First-principles data

Q: What does DFT-PBE give for cubic thallium iodide?
A: The computed smallest direct gap is 2.091 eV.
In the lab, TlI (Cmcm) shows a band gap of 2.79 eV.

Q: What does HSE06@PBE give for GeO₆Si₂ (No. 21) ((100) in-plane biaxial strain of +2%, no out-of-plane cell relaxation)?
A: The computed smallest direct gap is 6.301 eV.

Task: estimate the DFT-PBEsol result for Ba₂BiO₆Ta (No. 148) (under biaxial strain of -1% in the (0001) plane).
Answer: computed smallest direct gap 2.486 eV
In experiments on Ba2BiO6Ta (R-3), the band gap is 3.2 eV (film, 40 nm, optical absorption).

Task: estimate the GLLB-SC result for CdTe₂Zn (No. 31) (under biaxial strain of -1% in the (001) plane).
Answer: computed smallest direct gap 1.498 eV